Crystal; Space group; Method; Result; observed
La4ON3; Pm-3m; r2SCAN meta-GGA; bulk modulus K 134 GPa; -
C10H10Br4; P21/c; r2SCAN+rVV10; "average Bader volume per C atom 9.7 Å³; average Bader volume per H atom 5.8 Å³; average Bader volume per Br atom 34.6 Å³"; -
Tl3Tb2DyTe6; C2/m; r2SCAN+rVV10; "effective electron mass in the a direction 0.39 m0; electron m* (∥ b) 0.39 m0; out-of-plane (⊥ ab) electron effective mass m* 5.1 m0"; -
Mg2ZnWN4; I-42m; r2SCAN meta-GGA; energy separation between the two highest valence bands 0.15 eV; -
CeZnB5O10; P21/c; r2SCAN+U; "Pugh's ratio B/G 2.16; longitudinal sound velocity v_L 7.68 km s⁻¹; shear sound velocity 4.11 km s⁻¹; Debye velocity 4.59 km s⁻¹; θ_D 650 K; glass limit of κ_lat 2.0 W/(m·K)"; -
EuGa2Al2; I4/mmm; r2SCAN meta-GGA; Fermi-level density of states 0.29 per eV per atom; -
SrPtGa6; P4/mmm; r2SCAN meta-GGA; "Im ε_inter at ħω = 3 eV 15; Im ε_inter at ħω = 5 eV 6.9"; -
BaPu2Se4; Cmcm; r2SCAN+rVV10; electron band mass 1.20 m0; -
CsRb2CdBr5; I4/mcm; r2SCAN+rVV10; "mean Bader charge on cesium atoms 0.86 e; mean Bader charge on rubidium atoms 0.84 e; mean Bader charge on cadmium atoms 1.00 e; mean Bader charge on bromine atoms -0.71 e"; -
BaSrNiRh; R3m; r2SCAN+rVV10; "Ba 5d contribution to N(E_F) in states per eV per Ba atom 0.30; Sr 4d contribution to N(E_F) in states per eV per Sr atom 0.26; Ni 3d contribution to N(E_F) in states per eV per Ni atom 0.73; Rh 4d contribution to N(E_F) in states per eV per Rh atom 0.64"; -
SrAgAu2In; I-4m2; r2SCAN meta-GGA; "mean Bader charge on strontium atoms 1.47 e; mean Bader charge on silver atoms -0.12 e; mean Bader charge on gold atoms -0.91 e; mean Bader charge on indium atoms 0.48 e"; -
BaCa3Pd; Pm-3m; r2SCAN meta-GGA; "abs. cross section per particle volume (small sphere in water, 400–700 nm) 44 μm²/μm³; abs. cross section per particle volume (small sphere in water, 700–1350 nm) 8.4 μm²/μm³"; -
Eu2Pd2In; C2/c; r2SCAN meta-GGA; "Eu 5d contribution to N(E_F) in states per eV per Eu atom 0.43; Eu 4f contribution to N(E_F) in states per eV per Eu atom 0.56; Pd 4d contribution to N(E_F) in states per eV per Pd atom 0.17; In 5s contribution to N(E_F) in states per eV per In atom 0.034; In 5p contribution to N(E_F) in states per eV per In atom 0.57"; -
Ti3Ga2Al3; Pmmm; r2SCAN meta-GGA; "modulus of rigidity 84.6 GPa; tensile modulus 205 GPa; Poisson's ratio ν 0.21; D_calc 4.85 g/cc; incompressibility K 119 GPa; universal anisotropy index A^U 0.18"; -
Ag2Au2Ga; Cmcm; r2SCAN meta-GGA; "Im ε_inter at ħω = 0.5 eV 92; Im ε_inter at ħω = 0.75 eV 56; Im ε_inter at ħω = 1 eV 40; Im ε_inter at ħω = 1.25 eV 24; Im ε_inter at ħω = 1.5 eV 18; Im ε_inter at ħω = 2 eV 10"; -
molybdic anhydride (MoO3); Cmcm; r2SCAN meta-GGA; "mean Bader charge on molybdenum atoms 2.88 e; mean Bader charge on oxygen atoms -0.96 e"; -
Ag5Au2Sn; Pbam; r2SCAN meta-GGA; "reflectance (λ = 450 nm) 73 %; reflectance (λ = 550 nm) 78 %; reflectance (λ = 633 nm) 78 %; reflectance (λ = 650 nm) 78 %"; -
YScPd4Ga2; P-6m2; r2SCAN meta-GGA; "dip position in the reflection spectrum 530 nm; R at the reflectance dip 34 %"; -
B1 praseodymium monoarsenide; -; r2SCAN+rVV10; "dip position in the reflection spectrum 540 nm; R at the reflectance dip 33 %"; -
alpha-Tl4CrI6; -; r2SCAN+U+rVV10; "energy above hull (E_hull) 0.0 meV/atom; D_calc 6.85 g/cc; heat of formation with spin-orbit effects included -0.620 eV/atom"; -
LaRh6Ge3Sb; P-6m2; r2SCAN meta-GGA; Fermi-level density of states 0.40 per eV per atom; -
CsRbSeS; P3m1; r2SCAN+rVV10; "first-neighbor distance r(Se–S) 2.28 Å; first-neighbor distance r(Rb–S) 3.30 Å; first-neighbor distance r(Cs–S) 3.60 Å"; -
LaCuGa3; I-4m2; r2SCAN meta-GGA; atomic volume 19.0 Å^3/atom; LaCuGa3 (I4mm): volume = 19.17 Å³/atom (293 K, diffraction)
Ca4SiN4; P-1; r2SCAN meta-GGA; "elastic modulus c11 159 GPa; elastic modulus c12 61.3 GPa; elastic modulus c13 70.5 GPa; elastic modulus c22 202 GPa; elastic modulus c23 71.5 GPa; elastic modulus c33 146 GPa"; -